compound  space group  system  functional  result  experiment
Ga3AlN4  Pm  -  DFT (PBE)  computed smallest direct gap 2.217 eV  Ga3AlN4 (alloy, P63mc): band gap = 3.95 eV (film, 106 nm, 300 K, spectroscopic ellipsometry)
h-boron nitride  -  [11-20], [1-100] shear strain component = +2.25%  non-SCC DFTB+LJ (tight binding)  computed smallest direct gap 3.401 eV  BN (hexagonal (h-BN), P63/mmc): smallest direct gap = 6.4 eV (film, 300 K, photocurrent spectroscopy)
rhombohedral InAlSe3  R32  -  PBE+D3  energy of formation -0.65 eV/atom  -
K2NiF4-type Sr2MoO4  -  [001], [100] shear strain component = +2.25%  DFT (PBEsol)  mean distance to the nearest neighbour 2.119 Å; shortest distance from Mo to its first shell of neighbours 1.939 Å; longest distance from Mo to its first shell of neighbours 2.099 Å  -